Calculated properties

## Na2AgRhCl6 [R3]
HSE06 hybrid DFT results
calculated smallest direct gap: 3.533 eV

## Ba2AgSb (barium silver antimonide) [Fm-3m, No. 225]
HSEsol results
calculated smallest direct gap: 0.901 eV

## Zn2CdSTe2 [I-4m2, No. 119], -3% uniaxial strain along [001]
DD-PBE0 results
calculated smallest direct gap: 1.751 eV

## InZnNO [Pmc2_1, No. 26]
revPBE0 results
calculated smallest direct gap: 2.052 eV

## gallium tantalate [Cmmm, No. 65]
HSE06 hybrid DFT results
calculated smallest direct gap: 3.643 eV

## KRbH2Cl4 [I422, No. 97]
r2SCAN meta-GGA results
calculated smallest direct gap: 6.192 eV

## In2GaN3 [P-3m1]
HSE06 hybrid DFT results
calculated smallest direct gap: 1.684 eV

## ZnGePAs [R3m, No. 160], at 2 GPa
HISS results
remark: doubtful
calculated smallest direct gap: 0.240 eV

## Be3ZnS2Se2 [R3m], -1.5% biaxial strain in the (0001) plane
B1WC results
calculated smallest direct gap: 3.595 eV

## AuAg3TeSe [R3, No. 146], -1.6% biaxial strain in the (0001) plane
M08-HX results
calculated smallest direct gap: 4.022 eV

## KSbS2 [C2/c, No. 15], +1.5% uniaxial strain along [010], other dimensions held
HSE06 hybrid DFT results
calculated smallest direct gap: 2.368 eV
measured: unstrained KSbS2 (C2/c): band gap 1.67 eV (polycrystal, 300 K, database entry flagged as not calculated)

## SnCs2Cl2I2 [I4/mmm, No. 139]
DFT-LDA results
calculated smallest direct gap: 1.111 eV
measured: optical gap 2.62 eV (powder, diffuse reflectance)